Lu2S3 (No. 70) was studied in r2SCAN, where its static εr equals 14.6. Within PBEsol, Cd2SnS4 (No. 121) is found to have a static εr of 9.3. TlCdBiCl6 (No. 149) was studied in PBEsol, where its static εr equals 11.8. Within r2SCAN+D3(BJ)-ATM, Cs2Li2PtO4 (No. 12) (remark: doubtful) is found to have a static εr of 12.6. scheelite-type SrMoO4 (+1.5% biaxial strain parallel to (001)) was studied in r2SCAN, where its static εr equals 9.5. Measurements on unstrained SrMoO4 (I41/a) find a static permittivity of 9.49 (ceramic, microwave frequency). Within r2SCAN+D3(BJ), Ir2Bi2SeS (P21) (remark: doubtful) is found to have a static εr of 26.4. Sr2MgTeO6 (C2/m) was studied in r2SCAN+D3(BJ)-ATM, where its static εr equals 13.9. ordered Cd0.5Mg0.5S (No. 31) (under uniaxial strain of +2.4% in the [001] direction, other dimensions fixed) was studied in r2SCAN, where its static εr equals 7.7. LiScAlBiO6 (No. 146) (-3% uniaxial strain parallel to [1-100]) was studied in r2SCAN, where its static εr equals 13.9. Within PBEsol, Na3LuCl6 (No. 146) is found to have a static εr of 6.4. Within PBEsol, RbLiTe (No. 129) is found to have a static εr of 8.4. Mg2SeTe (P3m1) was studied in PBEsol, where its static εr equals 7.9. Within r2SCAN, ZrRhBi (No. 216) (-1% biaxial strain parallel to (001)) is found to have a static εr of 23.8. Within r2SCAN, 9R-BaSiO3 (-3% uniaxial strain parallel to [1-100]) is found to have a static εr of 23.7. In experiments on unstrained BaSiO3 (P212121), the static permittivity is 11.1 (polycrystal, 92.4% dense, Hakki-Coleman resonator). ordered AlP0.6Sb0.4 (No. 119) was studied in PBEsol (remark: doubtful), where its static εr equals 12.2. SrPdBr6 (R-3) was studied in r2SCAN (remark: doubtful), where its static εr equals 9.1.